CdZnGe$_{2}$O$_{6}$ [R3], at 10 GPa by GGA-PBEsol -> V/N 10.1 Å³ per atom
Ni7Al2Ga2 [P-6m2] by PET-OMat-S (machine-learned potential) -> V/N 12.4 Å³ per atom
SnGe$_{3}$O$_{8}$ [Immm], +1.2% uniaxial strain along [010] by GGA-PBEsol -> V/N 10.2 Å³ per atom
Ti5TaAl2C4 [P3m1], +1.2% biaxial strain in the (0001) plane by GGA-PBEsol -> V/N 12.7 Å³ per atom
InGa5SbAs5 [P3m1], +1% biaxial strain in the (0001) plane by GGA-PBEsol -> V/N 24.9 Å³ per atom
Mo$_{2}$W$_{2}$TaC$_{5}$ [P3m1], at 4.5 GPa by r²SCAN -> V/N 10.5 Å³ per atom
La$_{2}$BeAs$_{2}$Te [P$\bar{6}$m2] by GGA-PBE -> V/N 34.2 Å³ per atom
B$_{2}$NP [P3m1], +0.5% uniaxial strain along [1-100] by GFN1-xTB (tight binding) -> V/N 9.0 Å³ per atom
SnGeSi$_{2}$O$_{8}$ [Cmmm], -1.6% biaxial strain in the (001) plane by rigid-ion Morse (force field) -> V/N 9.3 Å³ per atom
tetragonal magnesium hydride by PBE+D4 -> V/N 10.0 Å³ per atom; vs lab value: volume 10.27 Å³/atom (diffraction)
MgCaNH [I4$_{1}$md], -0.75% biaxial strain in the (100) plane by PBE+D3(BJ) -> V/N 12.8 Å³ per atom
RuMn [Pm$\bar{3}$m] by GGA-PBEsol -> V/N 12.9 Å³ per atom
NiCo$_{2}$Si$_{6}$ [Cmmm] by MACE-MPA-0 (machine-learned potential) -> V/N 13.1 Å³ per atom
AgCs$_{3}$O [P6$_{3}$/mmc], -3% biaxial strain in the (10-10) plane by DFT-LDA -> V/N 33.7 Å³ per atom
AlGaO$_{3}$ [R$\bar{3}$] by GGA-PBEsol -> V/N 9.1 Å³ per atom
BaSrZrTiO6 [Pmmm] by PET-OMat-S (machine-learned potential) -> V/N 13.8 Å³ per atom